DFT results

Compound; Symmetry; System; Functional; Remark; Result; experiment
PtPBr; No. 156; two-dimensional (2D) nanosheet, 3 layers; DFT-LDA; -; electron affinity χ 4.91 eV; -
Ge3SSeTe; No. 8; (010) face, 6.0 Å film; HSE06 hybrid DFT; -; E_vac − E_VBM 5.41 eV; -
MgZn3O4 (magnesium zinc oxide); No. 38; (010) face, 7.7 Å film; DFT-LDA; doubtful: the cell's symmetry or starting geometry may have kept it from a lower structure; E_vac − E_VBM 6.26 eV; -
alpha′-CoFe; -; -; revPBE; doubtful; "density of electronic states g(E) within roughly 0.4 eV on either side of the Fermi level 0.587 states/eV per atom; spin polarization near the Fermi level -49.75 %"; -
1T-HfS2; P-3m1; -; PBE+rVV10L; doubtful: it includes the strain energy of another functional's geometry; E_form -1.64 eV atom⁻¹; -
phenacite-type Ge3N4; -; (0001) face, 7.7 Å film; revPBE+D3(BJ); -; electron affinity χ 5.01 eV; -
zinc-blende AlP; F-43m; Se substituting for P, 1 in 27; r2SCAN meta-GGA; -; "unit-cell parameter a 5.476 Å; average of the 4 shortest interatomic distances from the doping site 2.519 Å; per-atom volume change ΔV/V0 0.154 %"; -
wurtzite GaAs; P63mc; (10-10) surface, 14.0 Å film; SevenNet-0 (machine-learned potential); -; surface formation energy 0.48 J/m^2; GaAs (F-43m): surface energy = 0.87 J/m² ((110) face, fracture energy, fracture experiments)
InGaO3 (indium gallium oxide); No. 155; -; DFT (PBEsol); -; volume 11.1 A^3/atom; InGaO3 (P63/mmc): volume = 11.42 Å³/atom (diffraction)
Pb2SeTe; R-3m; (11-20) surface, 4.4 Å film; PET-MAD-S 1.6 (machine-learned potential); -; surface formation energy 0.22 J/m^2; -
LaRu2P2; I4/mmm; (101) surface, 3.8 Å film; r2SCAN meta-GGA; -; E_vac − EF 4.38 eV; -
w-BN; -; (11-20) face, 7.6 Å film; HSE03; -; computed VBM–CBM gap 5.14 eV; bulk BN (hexagonal, P63/mmc): band gap = 5.9 eV
In6P3SbAs2; No. 157; (10-10) face, 12.8 Å film; DFT (PBEsol); -; surface formation energy 0.50 J/m^2; -
SnGeN2; No. 46; (010) face, 3.9 Å film; HSE06@PBE; -; electron affinity χ 3.62 eV; -
Ni; Fm-3m; (111) surface, 8.1 Å film; WC; -; "density of electronic states g(E) within roughly 0.2 eV on either side of the Fermi level 1.817 states/eV per atom; spin polarization near the Fermi level -80.62 %; maximum local spin moment 0.717 Bohr magnetons"; -
Zn5S4Te; No. 119; (100) face, 7.8 Å film; optB86b-vdW; doubtful: it includes the strain energy of another functional's geometry; surface formation energy 0.53 J/m^2; -
SiGe; No. 164; neutral Cu interstitial defect (Cu_i), 36-atom cell, Si-rich; r2SCAN meta-GGA; doubtful: it includes the strain energy of another functional's geometry; ΔEf 1.43 eV; -
Y2Sc2InN5 (yttrium scandium indium nitride); No. 12; (100) face, 19.1 Å film; DFT (PBEsol); -; surface formation energy 3.06 J/m^2; -
HfSnSeS3; No. 12; -; PBE+D3(BJ); -; volume 23.1 A^3/atom; -
orthorhombic LaTaO4; -; P substitutional on O (PO) (site 3 of 4), 1 in 16; DFT (PBE); -; "M_tot per cell 1 Bohr magnetons; maximum local spin moment 0.382 Bohr magnetons"; -
CsMn2P2 (cesium manganese phosphide); No. 139; (101) face, 7.3 Å film; DFT (PBEsol); -; "density of electronic states g(E) within roughly 0.2 eV on either side of the Fermi level 0.436 states/eV per atom; spin polarization near the Fermi level -54.88 %; maximum local spin moment 2.939 Bohr magnetons"; -
In2GaAs2Sb; P3m1; (11-20) surface, 8.6 Å film; PBE+D4; -; E_vac − E_VBM 4.79 eV; -
Ge4SSeTe2; No. 6; two-dimensional (2D) nanosheet, 1 layer; HSE06@PBE; doubtful; E_vac − E_VBM 4.73 eV; -
Pb2SO; -; two-dimensional (2D) nanosheet; DFT (PBE); -; E_vac − E_VBM 4.14 eV; -
MgSnSb2 (magnesium tin antimonide); No. 160; -; rSCAN; -; density of electronic states g(E) within roughly 0.4 eV on either side of the Fermi level 0.167 states/eV per atom; -
Zr2GaSb (zirconium gallium antimonide); No. 38; -; PET-OMAD-S (machine-learned potential); -; "Voigt–Reuss–Hill shear modulus 44.72 GPa; Young's modulus (Voigt–Reuss–Hill average) 117.5 GPa; Poisson's ratio νH in the Hill approximation 0.314; isotropic aggregate VP 4.665 km/s; transverse acoustic velocity vT in polycrystalline form 2.429 km/s; ΘD (elastic) 295.8 K"; -
SnGe4Si7; No. 1; As substitutional on Ge (AsGe) (site 1 of 4), 1 in 8; DFT (PBEsol); doubtful: it includes the strain energy of another functional's geometry; energy of substitution 0.10 eV; -
Ag-Cu compound AgCu; No. 156; -; EAM (force field); -; lowest zone-centre optic mode frequency (negative when imaginary) 58.13 cm^-1; -
In3Al3As5P; No. 8; -; DFT (PBEsol); -; conduction-band effective mass 0.07 m_0; -
Sn5GeN8; No. 6; -; DFT (PBEsol); doubtful: the gap is so narrow that the bands may be inverted; hole effective mass mh* harmonically averaged over directions 2.148 m_0; -
InGaSeTe; -; two-dimensional (2D) nanosheet; r2SCAN meta-GGA; -; average in-plane Young's modulus of the sheet 53.70 N/m; -
frohbergite (FeTe2); -; (110) face, 11.9 Å film; DFT (PBEsol); doubtful; density of electronic states g(E) within roughly 0.2 eV on either side of the Fermi level 0.842 states/eV per atom; -